Calculated properties

We ran HSE on substitutional titanium on the niobium site (Ti_Nb) (next to 3 S and 3 Se) in Li2Nb2Se3S (P3m1) (1 out of 8) and found that its calculated largest eigenvalue gap in the neighborhood of the Fermi level is 0.806 eV and its calculated E_gap (HOMO-LUMO) is 0.000 eV.
We ran LDA on ScBi3O6 (P21/c) and found that its calculated largest eigenvalue gap in the neighborhood of the Fermi level is 2.241 eV and its calculated E_gap (HOMO-LUMO) is 2.241 eV.
We ran HSE on Al4NP3 (Cm) and found that its calculated largest eigenvalue gap in the neighborhood of the Fermi level is 1.272 eV and its calculated E_gap (HOMO-LUMO) is 1.272 eV.
We ran HISS on NaSeAsS (Cc) and found that its calculated largest eigenvalue gap in the neighborhood of the Fermi level is 1.871 eV and its calculated E_gap (HOMO-LUMO) is 1.871 eV.
When substitutional lanthanum on the strontium site (La_Sr) in SrMgSe2 (R-3m) (1 out of 7) is calculated with DD-r2SCANH, the calculated largest eigenvalue gap in the neighborhood of the Fermi level is 3.093 eV and the calculated E_gap (HOMO-LUMO) is 0.000 eV.
We ran r²SCAN on substitutional nitrogen on the oxygen site (N_O) (next to 1 Ni and 3 Sc) in CaSc4NiO8 (R3m) (1 out of 16) and found that its calculated largest eigenvalue gap in the neighborhood of the Fermi level is 0.932 eV and its calculated E_gap (HOMO-LUMO) is 0.857 eV.
We ran HSE on ScInN2 (R3m) and found that its calculated largest eigenvalue gap in the neighborhood of the Fermi level is 1.858 eV and its calculated E_gap (HOMO-LUMO) is 1.858 eV.
When substitutional calcium on the barium site (Ca_Ba) in NaBaCoH6 (F-43m) (1 out of 4) is calculated with DD-r2SCANH, the calculated largest eigenvalue gap in the neighborhood of the Fermi level is 5.845 eV and the calculated E_gap (HOMO-LUMO) is 5.845 eV.
When substitutional platinum on the boron site (Pt_B) in chalcopyrite CuBS2 (1 out of 8) is calculated with HSE, the calculated largest eigenvalue gap in the neighborhood of the Fermi level is 1.536 eV, the calculated E_gap (HOMO-LUMO) is 0.553 eV, the M_tot per cell is 1 Bohr magnetons and the maximum local spin moment is 0.359 Bohr magnetons. Measurements on undoped CuBS2 (I-42d) find a band gap of 3.61 eV (powder, UV-Vis diffuse reflectance).
We ran DD-RSH-CAM on a neutral P-on-Al antisite (next to 2 P and 2 Sb) in In2AlPSb2 (Cm) (36-atom cell) and found that its calculated largest eigenvalue gap in the neighborhood of the Fermi level is 0.778 eV and its calculated E_gap (HOMO-LUMO) is 0.778 eV.
When HfZrO2Se2 (Pmm2) is calculated with rev-vdW-DF2, the calculated largest eigenvalue gap in the neighborhood of the Fermi level is 0.710 eV and the calculated E_gap (HOMO-LUMO) is 0.710 eV.
We ran GGA-PBEsol on substitutional hydrogen on the oxygen site (H_O) in lithium niobate-type magnesium titanium trioxide (1 out of 24) and found that its calculated largest eigenvalue gap in the neighborhood of the Fermi level is 3.208 eV and its calculated E_gap (HOMO-LUMO) is 0.000 eV. In the lab, undoped MgTiO3 (geikielite, R-3) shows a band gap of 3.7 eV.
When Sc substituting for Zr in Zr2Sn2PtS10 (P-3m1) (1 in 6) is calculated with HSE06+D3(BJ), the calculated largest eigenvalue gap in the neighborhood of the Fermi level is 0.821 eV and the calculated E_gap (HOMO-LUMO) is 0.000 eV.
When GaAl2As3 (P3m1) is calculated with AM05, the calculated largest eigenvalue gap in the neighborhood of the Fermi level is 1.117 eV and the calculated E_gap (HOMO-LUMO) is 1.117 eV.
We ran evGW0@r2SCAN on substitutional silicon on the tungsten site (Si_W) (site 2 of 2) in monoclinic tungstia (P21/c) (1 out of 8) (remark: doubtful: the k-mesh, or the interpolation on it, may be too coarse) and found that its calculated largest eigenvalue gap in the neighborhood of the Fermi level is 1.584 eV and its calculated E_gap (HOMO-LUMO) is 1.584 eV. Measurements on undoped WO3 (P21/c) find a band gap of 2.6 eV.
When AsOF (P21/c) is calculated with DD-r2SCANH, the calculated largest eigenvalue gap in the neighborhood of the Fermi level is 7.123 eV and the calculated E_gap (HOMO-LUMO) is 7.123 eV.
When a neutral vacant niobium site (Va_Nb) in Na3NbS2Se2 (Fmm2) (32 atoms per supercell) is calculated with PBE0-1/3, the calculated largest eigenvalue gap in the neighborhood of the Fermi level is 2.598 eV, the calculated E_gap (HOMO-LUMO) is 2.598 eV, the M_tot per cell is 1 Bohr magnetons and the maximum local spin moment is 0.488 Bohr magnetons.
We ran r²SCAN on substitutional indium on the tin site (In_Sn) in orthorhombic strontium tin oxide (Pnma) (1 out of 8) and found that its calculated largest eigenvalue gap in the neighborhood of the Fermi level is 2.772 eV and its calculated E_gap (HOMO-LUMO) is 0.000 eV. Experiment gives SrSnO3 (Pnma) an optical gap of 3.88 eV (298 K, direct allowed, undoped sample, UV-visible absorption).
We ran HSE on Zr substituting for Ba in tetragonal BaO2 (I4/mmm) (1 in 16) (remark: doubtful: the cells may differ in a second way, such as a distortion that only some of them made, so their differences needn't come from the stated change) and found that its calculated largest eigenvalue gap in the neighborhood of the Fermi level is 4.176 eV and its calculated E_gap (HOMO-LUMO) is 4.176 eV.
When InS (Pnnm) is calculated with HSE, the calculated largest eigenvalue gap in the neighborhood of the Fermi level is 2.525 eV and the calculated E_gap (HOMO-LUMO) is 2.525 eV. Experimentally, it has a band gap of 2.07 eV (β, orthorhombic, indirect).
When a neutral sulfur-on-mercury antisite defect (S_Hg) (site 2 of 3) in MgCdHg6S8 (P-42m) (32 atoms per supercell) is calculated with N12-SX, the calculated largest eigenvalue gap in the neighborhood of the Fermi level is 1.315 eV and the calculated E_gap (HOMO-LUMO) is 1.315 eV.
When substitutional cobalt on the mercury site (Co_Hg) in zinc-blende mercury(II) selenide (6.25% Co substitution) is calculated with HISS, the calculated largest eigenvalue gap in the neighborhood of the Fermi level is 0.309 eV, the calculated E_gap (HOMO-LUMO) is 0.309 eV, the M_tot per cell is 3 Bohr magnetons and the maximum local spin moment is 2.666 Bohr magnetons. Experimentally, undoped HgSe (F-43m) has a band gap of 0.0 eV (zero-gap material).
When CaAl2S2Se2 (Cccm) is calculated with GW (G₀W₀@r2SCAN), the calculated largest eigenvalue gap in the neighborhood of the Fermi level is 4.706 eV and the calculated E_gap (HOMO-LUMO) is 4.706 eV.
We ran CAM-B3LYP+SOC on Ga16Al8As4BiSb19 (P3m1) and found that its calculated largest eigenvalue gap in the neighborhood of the Fermi level is 1.977 eV and its calculated E_gap (HOMO-LUMO) is 1.977 eV.